Simulation summary

In the lab, SiO2 (P43212) shows a volume of 14.35 Å³/atom (diffraction). At the non-SCC DFTB (tight binding) level, alpha-cristobalite silicon(IV) oxide shows a volume of 13.5 Å3/atom. According to PET-OMat-S (machine-learned potential), ordered Sn0.25Ge0.75 in P3m1 has a volume of 27.0 Å3/atom. According to DFT-PBEsol, Mn9InGa2 in P-62m (remark: doubtful) has a volume of 11.8 Å3/atom. At the MACE-MPA-0 (machine-learned potential) level, HfTiGe2Si2 in F222 shows a volume of 15.9 Å3/atom. At the PBE+D3(BJ) level, Li3AlGa2S6 in C2 shows a volume of 18.6 Å3/atom. According to AM05, NbMo2 in P-3m1 has a volume of 16.4 Å3/atom. Experimentally, Al (Fm-3m) has a volume of 16.41 Å³/atom (diffraction). According to EAM (force field), Al in Fm-3m has a volume of 16.6 Å3/atom. According to DFT-PBEsol, In2AlP2Sb in P-3m1 has a volume of 21.1 Å3/atom. According to DFT-PBEsol, ZnSiN2 in R3m has a volume of 10.5 Å3/atom. At the PET-OMat-S (machine-learned potential) level, NbMoAs2 in Imm2 shows a volume of 17.1 Å3/atom. At the DFT (r2SCAN) level, LaTh3Zn2 in Fmm2 shows a volume of 27.2 Å3/atom. According to SevenNet-0 (machine-learned potential), GaAl3As2SbP in Pm has a volume of 24.1 Å3/atom. According to DFT (r2SCAN), ordered Ta0.5Nb0.5N in Cmc21 has a volume of 10.8 Å3/atom. In experiments on CdTe (F-43m), the volume is 34.01 Å³/atom (diffraction). At the MACE-MPA-0+D3(BJ) (machine-learned potential) level, zinc-blende CdTe in F-43m shows a volume of 35.1 Å3/atom. At the DFT-PBEsol level, ordered In0.5Al0.5P in Pmn21 shows a volume of 22.7 Å3/atom. At the PET-OMAD-S (machine-learned potential) level, ordered Ga0.5Al0.5P in P3m1 shows a volume of 20.3 Å3/atom. According to SevenNet-l3i5 (machine-learned potential), ordered Zn0.5Cd0.5O in P-4m2 has a volume of 14.6 Å3/atom. Measurements on MgO (Fm-3m) find a volume of 9.28 Å³/atom (77 K, diffraction). At the MACE-MPA-0 (machine-learned potential) level, SOD-magnesium monoxide shows a volume of 14.9 Å3/atom. At the DFT-PBE level, Co4AlFe3 in Im-3m shows a volume of 11.5 Å3/atom. According to PET-MAD-S 1.6 (machine-learned potential), Ti4MoN5 in C2/m has a volume of 9.6 Å3/atom. At the PET-OMat-S (machine-learned potential) level, In2Ga2As2BiSb in Pm shows a volume of 30.7 Å3/atom. In experiments on Ca3BN3 (P4/mmm), the volume is 14.78 Å³/atom (diffraction). At the DFT-PBE level, Ca3BN3 in P4/mmm shows a volume of 14.9 Å3/atom. According to PBE+D3(BJ), PdTiMoSe6 in Cm has a volume of 20.1 Å3/atom. At the MACE-MPA-0 (machine-learned potential) level, InGaPSb in R3m shows a volume of 28.7 Å3/atom. Experimentally, GeO2 (P42/mnm) has a volume of 9.22 Å³/atom (diffraction). According to rigid-ion Morse (force field), rutile GeO2 in P42/mnm has a volume of 9.4 Å3/atom. According to r2SCAN+D3(BJ), ScY2AlO6 in P-6m2 has a volume of 12.6 Å3/atom. At the DFT-PBEsol level, TiVSiGe in Cm shows a volume of 14.3 Å3/atom. At the PET-OMat-S (machine-learned potential) level, InAlPAs in C2 shows a volume of 24.8 Å3/atom. At the PBE+D3(BJ) level, In3Se2S in Cm shows a volume of 28.3 Å3/atom. At the PET-OMat-S (machine-learned potential) level, AlB3N4 in Pm shows a volume of 7.7 Å3/atom. At the DFT-PBEsol level, Nb3V in Pmma shows a volume of 16.4 Å3/atom. Measurements on MgTe (P63mc) find a volume of 33.00 Å³/atom (diffraction). According to DFT-PBE, wurtzite magnesium telluride has a volume of 35.1 Å3/atom.